Simulation summary

Task: estimate the r2SCAN result for La2Pd3ZnGe4 in P-4m2, tetragonal.
Answer: bulk modulus B_0 109 GPa

Q: What does r2SCAN give for La2TaIr4Ge3 in P-4m2?
A: The bulk modulus B_0 is 165 GPa.

Q: What does r²SCAN+U give for Cr2VMoO6 in R3?
A: The bulk modulus B_0 is 221 GPa.

Task: estimate the r2SCAN result for LaCr2Si2C in P4/mmm, tetragonal.
Answer: bulk modulus B_0 142 GPa

Q: What does r2SCAN give for half-Heusler HfRuSb?
A: The bulk modulus B_0 is 154 GPa.

Task: estimate the r2SCAN result for Ba8CaMg2 in Immm, orthorhombic.
Answer: bulk modulus B_0 10 GPa

Task: estimate the r2SCAN result for Ca4MgSn3 in I4/mcm.
Answer: bulk modulus B_0 40 GPa

Task: estimate the r2SCAN result for Zr4C2SbAs in P-6m2, hexagonal.
Answer: bulk modulus B_0 154 GPa

Task: estimate the r²SCAN+U result for MgNi2F6 in P-31m.
Answer: bulk modulus B_0 109 GPa

Task: estimate the r2SCAN result for V2NiRu in P4/mmm.
Answer: bulk modulus B_0 218 GPa

Q: What does r2SCAN give for Fe4B3 in C2/c, monoclinic?
A: The bulk modulus B_0 is 210 GPa.

Q: What does r²SCAN+U give for CaNiSi2O6 clinopyroxene?
A: The bulk modulus B_0 is 125 GPa.
Experiment gives CaNiSi2O6 (C2/c) a bulk modulus of 124 GPa (single crystal, single-crystal X-ray P-V data to 7.76 GPa).